Simulation summary

Li4BaAs2 (No. 166) / HSE06 hybrid DFT / energy of formation: -0.96 eV per atom
Pb3CdS2Se2 (R-3m) / GGA-PBEsol / mean electron mass: 0.21 electron masses
AgIn5S4Se4 (P-42m) / HSE06 hybrid DFT / lattice constant a: 5.754 Å / lattice constant c: 11.82 Å / density: 4.778 g/cm³ / mean distance to the nearest neighbour: 2.533 Å / mean distance from In to its 4 nearest neighbours: 2.537 Å
Bi2Se2Te (No. 139) / SG4 (remark: without LO-TO splitting) / top optical phonon: 181 cm⁻¹ [measured: Bi2Se2Te (rhombohedral tetradymite-type, R-3m): highest zone-centre phonon 159 cm⁻¹ (300 K, polarised micro-Raman)]
AlZnTa4N2 (No. 187) / PET-OMat-S (machine-learned potential) / volume: 14.0 Å³ per atom
Sc2HgSe4 (No. 111) / GGA-PBEsol / volume: 28.3 Å³ per atom
hcp elemental iron (No. 194), -0.75% biaxial strain in the (11-20) plane / PET-OMat-S (machine-learned potential) (remark: without LO-TO splitting) / top optical phonon: 313 cm⁻¹
AlAg4 (No. 12) / GGA-PBEsol / volume: 16.3 Å³ per atom
BaSrCu2S2F2 (P4mm), +1.2% shear strain between [110] and [001] / r2SCAN meta-GGA (remark: without LO-TO splitting) / top optical phonon: 310 cm⁻¹
Ga2In2N3Sb (No. 160), at 16 GPa / GGA-PBEsol / lowest optical phonon at the zone centre (negative if imaginary): 12.98 cm⁻¹
Po3TeSe8 (C2) / rVV10 (remark: doubtful: the gap is so narrow that the bands may be inverted) / mean electron mass: 0.12 electron masses
TiAgLiMgSe4 (No. 82) / r²SCAN+D3(BJ)-ATM / hole mass (harmonic mean over directions): 1.220 m_e
zinc fluorotitanate (No. 225) / GGA-PBEsol / Poisson's ratio (Hill average): 0.333 / longitudinal speed of sound in a polycrystal: 6.564 km/s / transverse speed of sound in a polycrystal: 3.288 km/s / elastic Debye temperature: 449.2 K
MoTa2Nb (No. 216) / rSCAN / density of states within about 0.2 eV of the Fermi level: 1.063 states/eV per atom / mean Fermi velocity: 6.006 10⁵ m/s
half-Heusler RhScTe, +2.25% biaxial strain in the (001) plane / HSE06 hybrid DFT / lowest optical phonon at the zone centre (negative if imaginary): 161.1 cm⁻¹
PtSnS4 (No. 74) / GGA-PBEsol / shear modulus (Hill average): 28.80 GPa / Young's modulus (Hill average): 71.27 GPa / Poisson's ratio (Hill average): 0.237 / longitudinal speed of sound in a polycrystal: 3.867 km/s / transverse speed of sound in a polycrystal: 2.269 km/s